Computed values

Task: estimate the HSE06 hybrid DFT result for B incorporated on the C sublattice in SnSi4CGe4 (I-4m2) (1 out of 5).
Answer: DOS near EF (about ±0.4 eV) 0.099 states/eV per atom

Q: What does r2SCAN meta-GGA give for Ca substituting for Sr in Ba3SrPt (R-3m) (1 in 7)?
A: The DOS near EF (about ±0.4 eV) is 0.725 states/eV per atom.

Q: What does HSE06 hybrid DFT give for a neutral Pt vacancy (site 1 of 4) in Pt2Cu3 (Pm) (30-atom cell)?
A: The DOS near EF (about ±0.4 eV) is 0.332 states/eV per atom.

Q: What does optB86b-vdW give for NbPd9Ag2 (P4/mmm)?
A: The DOS near EF (about ±0.4 eV) is 0.846 states/eV per atom.

In experiments on HfN (Fm-3m), the shear modulus is 202 GPa (cubic), the Young's modulus is 464 GPa (NaCl type), the C11 is 679 GPa (rock salt), the C12 is 119 GPa (295 K, neutron scattering) and the C44 is 150 GPa (rock salt).
Task: estimate the DFT-LDA result for delta-HfN.
Answer: DOS near EF (about ±0.4 eV) 0.298 states/eV per atom, arithmetic mean of the Voigt and Reuss shear moduli 176.5 GPa, E_Hill 443.4 GPa, single-crystal elastic constant C11 674.8 GPa, single-crystal elastic constant C12 117.3 GPa and single-crystal elastic constant C44 128.8 GPa

Task: estimate the HSE06 hybrid DFT result for ScGe3 (P6_3/mmc).
Answer: DOS near EF (about ±0.4 eV) 0.340 states/eV per atom

Q: What does OFR2 give for NiSO (P4/nmm)?
A: The DOS near EF (about ±0.4 eV) is 0.798 states/eV per atom.

Task: estimate the EV93 result for a neutral O interstitial in SrAu4ZnIn (I-4m2) (28-atom cell).
Answer: DOS near EF (about ±0.4 eV) 0.298 states/eV per atom

Q: What does DFT (PBEsol) give for a neutral Co-on-W antisite in WMoRh2Co4 (Amm2) (32 atoms/cell)?
A: The DOS near EF (about ±0.4 eV) is 0.922 states/eV per atom, the spin polarisation of the electronic states near the Fermi level is -4.02 %, the net spin magnetic moment per cell is 12.13 μB and the maximum local spin moment is 1.958 μB.

Q: What does HSE06 hybrid DFT give for In6Ga2N5As3 (P3m1)?
A: The DOS near EF (about ±0.4 eV) is 0.077 states/eV per atom.

Task: estimate the r2SCAN+D3(BJ)-ATM result for Cd incorporated on the Ga sublattice in Au9Ga2Bi (P6/mmm) (1 out of 6).
Answer: DOS near EF (about ±0.4 eV) 0.288 states/eV per atom

Q: What does DFT (PBEsol) give for neutral interstitial Si in Hf2RuSi2 (P4/mbm) (30 atoms/cell)?
A: The DOS near EF (about ±0.4 eV) is 0.409 states/eV per atom.

Task: estimate the rVV10 result for S incorporated on the N sublattice (next to 3 Mo and 2 Zr) in ZrMoN2 (P-6m2) (1 out of 16).
Answer: DOS near EF (about ±0.4 eV) 0.482 states/eV per atom

Task: estimate the BEEF-vdW result for HfNiPdSn (F-43m).
Answer: DOS near EF (about ±0.4 eV) 0.493 states/eV per atom and ΔE_mix vs. Fm-3m HfPd2Sn and Fm-3m HfNi2Sn 35.55 meV atom⁻¹

Task: estimate the DFT (PBEsol) result for the neutral Sn vacancy in NiSnTe4 (P2/m) (24 atoms/cell).
Answer: DOS near EF (about ±0.4 eV) 0.548 states/eV per atom

Task: estimate the r2SCAN+rVV10 result for Ge incorporated on the Si sublattice (site 4 of 4) in ZrTiPd2Si4 (Pm) (Ge doping level: 12.5%).
Answer: DOS near EF (about ±0.4 eV) 0.412 states/eV per atom